We ran HSE06@PBE on Al2GaInO6 [R3, no. 146] (at 6 GPa) and found that its calculated smallest direct gap is 5.340 eV.
We ran GW (G0W0@PBE) on diamond cubic elemental silicon [Fd-3m, no. 227] and found that its calculated smallest direct gap is 3.189 eV. When it is measured, the smallest direct gap is 3.4 eV (diamond, approximate).
When AgAsHgS3 [Cc, no. 9] ((001) biaxial strain, ε = -3%) is calculated with HSE06@PBE, the calculated smallest direct gap is 2.287 eV. In the lab, unstrained AgAsHgS3 (Cc) shows a band gap of 1.9 eV (powder).
We ran GFN1-xTB (tight binding) on SiC3 [Imm2] and found that its calculated smallest direct gap is 1.371 eV.